With DFT (PBE), we obtain for rhombohedral AlScLa$_{2}$O$_{6}$ in R$\bar{3}$ (-0.5% uniaxial deformation along [1$\bar{1}$00]) a volume of 12 Å³ per atom.

With PBE+D3(BJ), we obtain for monoclinic LiPSe$_{2}$ in Cc a volume of 20 Å³ per atom.

Calculations on rhombohedral CoRuSi$_{4}$ in R$\bar{3}$m (under an applied pressure of 20 GPa) with DFT (PBE) yield a volume of 13 Å³ per atom.

With PBE+D3(BJ), we obtain for Al2PAs in P3m1 a volume of 22 Å³ per atom.

Calculations on monoclinic NiCoRu$_{2}$Si$_{8}$ in C2/m ((001) biaxial strain, ε = +2%) with DFT (PBE) yield a volume of 14 Å³ per atom.

With MACE-MPA-0 (machine-learned potential), we obtain for tetragonal ReWO$_{6}$ in P4/mmm a volume of 14 Å³ per atom.

With DFT (PBE), we obtain for hexagonal Al$_{2}$LaB in P6$_{2}$22 a volume of 19 Å³ per atom.

Experimentally, unstrained In3Lu (Pm-3m) has a volume of 23.59 Å³/atom (diffraction). Calculations on cubic In$_{3}$Lu in Pm$\bar{3}$m ((001) biaxial strain, ε = -3.6%) with CHGNet 0.3.0 (machine-learned potential) yield a volume of 24 Å³ per atom.

Calculations on hexagonal Tl$_{3}$F$_{2}$Br in P$\bar{6}$m2 with DFT (PBE) yield a volume of 27 Å³ per atom.

Calculations on cubic Al$_{4}$P$_{3}$N in P$\bar{4}$3m with DFT (PBEsol) yield a volume of 17 Å³ per atom.

As measured, unstrained LiF (Fm-3m) has a volume of 8.17 Å³/atom (diffraction). Calculations on wurtzite lithium fluoride ((11$\bar{2}$0) biaxial strain, ε = -2%) with DFT (PBEsol) yield a volume of 10 Å³ per atom.

With DFT (PBEsol), we obtain for monoclinic ordered In$_{0.5}$Ga$_{0.25}$Sc$_{0.25}$N in Pm a volume of 14 Å³ per atom.

With PET-OMAD-S (machine-learned potential), we obtain for Ga5Sb4Bi in I-4m2 a volume of 29 Å³ per atom.

Calculations on Cd2STe in P-4m2 (+0.5% biaxial strain in the (110) plane) with DFT (PBE) yield a volume of 31 Å³ per atom.

With MACE-MPA-0 (machine-learned potential), we obtain for hexagonal Ag$_{2}$AuSb in P$\bar{6}$m2 a volume of 21 Å³ per atom.

Experimentally, TlI (Pm-3m) has a volume of 36.99 Å³/atom (diffraction). Calculations on cubic thallous iodide with DFT (LDA) yield a volume of 34 Å³ per atom.

With PET-OMat-S (machine-learned potential), we obtain for rhombohedral ordered In$_{0.2}$Ga$_{0.8}$As in R3m (-0.8% uniaxial deformation along [1$\bar{1}$00]) a volume of 25 Å³ per atom.

When Ni3Sb (Pmmn) is measured, the volume is 13.02 Å³/atom (diffraction). Calculations on cubic Ni$_{3}$Sb in Pm$\bar{3}$m with DFT (r2SCAN) yield a volume of 13 Å³ per atom.

Calculations on MgZnNF in P-6m2 (-3% biaxial strain in the (0001) plane) with SevenNet-0 (machine-learned potential) yield a volume of 12 Å³ per atom.

Calculations on monoclinic ordered Ta$_{0.25}$Nb$_{0.75}$As$_{0.5}$P$_{0.5}$ in Cm ((010) biaxial strain, ε = +1.5%) with DFT (PBEsol) yield a volume of 17 Å³ per atom.

Calculations on hexagonal W$_{2}$NbC$_{3}$ in P6$_{3}$/mmc with DFT (PBEsol) yield a volume of 12 Å³ per atom.

Calculations on InGa7P5As3 in Cm with DFT (PBE) yield a volume of 23 Å³ per atom.

Calculations on L12 Au$_{3}$Ni with EAM (force field) yield a volume of 16 Å³ per atom.

With DFT (PBE), we obtain for rhombohedral ordered Zr$_{0.5}$Ti$_{0.5}$N in R$\bar{3}$m a volume of 11 Å³ per atom.

With DFT (PBEsol), we obtain for ZnNiO2 in R-3m a volume of 9 Å³ per atom.

With revPBE, we obtain for cubic InLi$_{3}$ in Fm$\bar{3}$m a volume of 19 Å³ per atom.

Measurements on Al2O3 (R-3c) find a volume of 8.49 Å³/atom (298 K, diffraction). With DFT (PBEsol), we obtain for alpha-aluminium oxide a volume of 9 Å³ per atom.

As measured, TlF (Pma2) has a volume of 21.63 Å³/atom (diffraction). With WC, we obtain for cubic TlF (thallous fluoride) in Pm$\bar{3}$m a volume of 18 Å³ per atom.

Calculations on cubic ordered Si$_{0.5}$Sn$_{0.5}$ in Pm$\bar{3}$m (under an applied pressure of 2 GPa) with LAK yield a volume of 21 Å³ per atom.

With vdW-DF-cx, we obtain for cubic CoTi in Pm$\bar{3}$m a volume of 13 Å³ per atom.

With DFT (PBEsol), we obtain for orthorhombic Ru$_{3}$NbO$_{8}$ in Cmmm a volume of 11 Å³ per atom.

With DFT (PBEsol), we obtain for tetragonal Ti$_{2}$LaKO$_{6}$ in P4/mmm a volume of 12 Å³ per atom.